First-principles data

Compound; Space group; Functional; Result; experiment
TaOsSb; F-43m; r2SCAN meta-GGA; calculated minimum vertical gap between the valence and conduction bands 2.02 eV; -
NaCl-type YbS; -; HSE06 hybrid DFT; calculated minimum vertical gap between the valence and conduction bands 0.87 eV; -
MgAlAsTe; P3m1; HSE06 hybrid DFT; calculated minimum vertical gap between the valence and conduction bands 1.34 eV; -
K2UZrO6; Fm-3m; HSE06 hybrid DFT; calculated minimum vertical gap between the valence and conduction bands 3.87 eV; -
Ge2SiH; P1; HSE06 hybrid DFT; calculated minimum vertical gap between the valence and conduction bands 1.09 eV; -
Ga2Se3; I-4m2; r²SCAN+rVV10; calculated minimum vertical gap between the valence and conduction bands 1.18 eV; Ga2Se3 (α, sphalerite, F-43m): smallest direct gap = 2.1 eV
Hg3Ga2Te5Br2; C2; r²SCAN+rVV10; calculated minimum vertical gap between the valence and conduction bands 1.60 eV; -
K2NiF4-type Rb2MgF4; -; r2SCAN meta-GGA; calculated minimum vertical gap between the valence and conduction bands 7.46 eV; -
Te6O11Cl2; Cmcm; HSE06 hybrid DFT; calculated minimum vertical gap between the valence and conduction bands 4.20 eV; -
LaGaGeI; R-3m; HSE06 hybrid DFT; calculated minimum vertical gap between the valence and conduction bands 1.04 eV; -
SrPb(BO3)2; R-3; HSE06 hybrid DFT; calculated minimum vertical gap between the valence and conduction bands 4.27 eV; -
CdBrF; R-3m; HSE06 hybrid DFT; calculated minimum vertical gap between the valence and conduction bands 3.72 eV; -
periclase (MgO); -; r2SCAN meta-GGA; calculated minimum vertical gap between the valence and conduction bands 5.63 eV; band gap = 7.8 eV (direct)
chalcopyrite AgAlS2; -; HSE06+D3; "calculated minimum vertical gap between the valence and conduction bands 3.29 eV; D_calc 4.03 g/cm^3; decomposition energy (negative if stable) -47 meV atom⁻¹"; band gap = 3.13 eV (single crystal, room-temperature gap), density = 3.94 g/cm³ (chalcopyrite)
Sc3C2Cl; P-3m1; HSE06 hybrid DFT; calculated minimum vertical gap between the valence and conduction bands 1.26 eV; -
orthorhombic Cu2ZnSiSe4; -; HSE06 hybrid DFT; calculated minimum vertical gap between the valence and conduction bands 1.68 eV; smallest direct gap = 2.35 eV (wurtz-stannite, 300 K)
orthorhombic Bi2Se3; Pnma; HSE06 hybrid DFT; calculated minimum vertical gap between the valence and conduction bands 1.54 eV; Bi2Se3 (tetradymite, R-3m): band gap = 0.27 eV (298 K)
Hg3AsBr3; P-3m1; HSE06+D3; "calculated minimum vertical gap between the valence and conduction bands 1.56 eV; D_calc 7.47 g/cm^3; decomposition energy (negative if stable) 29 meV atom⁻¹"; -
Rb2CuRhF6; Fm-3m; HSE06 hybrid DFT; calculated minimum vertical gap between the valence and conduction bands 1.89 eV; -
Na3Sc(BO3)2; P-3; HSE06 hybrid DFT; calculated minimum vertical gap between the valence and conduction bands 5.35 eV; -
LiBF4; I41/amd; HSE06 hybrid DFT; calculated minimum vertical gap between the valence and conduction bands 11.58 eV; -
Ag3AsBr6; C2/m; HSE06 hybrid DFT; calculated minimum vertical gap between the valence and conduction bands 2.63 eV; -
Ga2S3; C2; HSE06 hybrid DFT; calculated minimum vertical gap between the valence and conduction bands 2.92 eV; Ga2S3 (Cc): band gap = 3.2 eV
LiV2O6H; P2/c; HSE06 hybrid DFT; calculated minimum vertical gap between the valence and conduction bands 3.97 eV; -
LiIn2P2; R-3m; r2SCAN meta-GGA; calculated minimum vertical gap between the valence and conduction bands 0.87 eV; -
In2HfCl6; Fm-3m; HSE06 hybrid DFT; calculated minimum vertical gap between the valence and conduction bands 4.27 eV; -
Na2MgSiS4; C2; HSE06 hybrid DFT; calculated minimum vertical gap between the valence and conduction bands 4.62 eV; -
Ba3NbAs3O; Pnma; HSE06 hybrid DFT; calculated minimum vertical gap between the valence and conduction bands 1.65 eV; -
Cs2PdI4; Immm; HSE06 hybrid DFT; calculated minimum vertical gap between the valence and conduction bands 2.52 eV; -
CsBiO2; C2/c; HSE06 hybrid DFT; calculated minimum vertical gap between the valence and conduction bands 3.33 eV; -
fergusonite LuNbO4; C2/c; r2SCAN meta-GGA; calculated minimum vertical gap between the valence and conduction bands 4.18 eV; -
BiBO3; R3m; HSE06 hybrid DFT; calculated minimum vertical gap between the valence and conduction bands 4.93 eV; -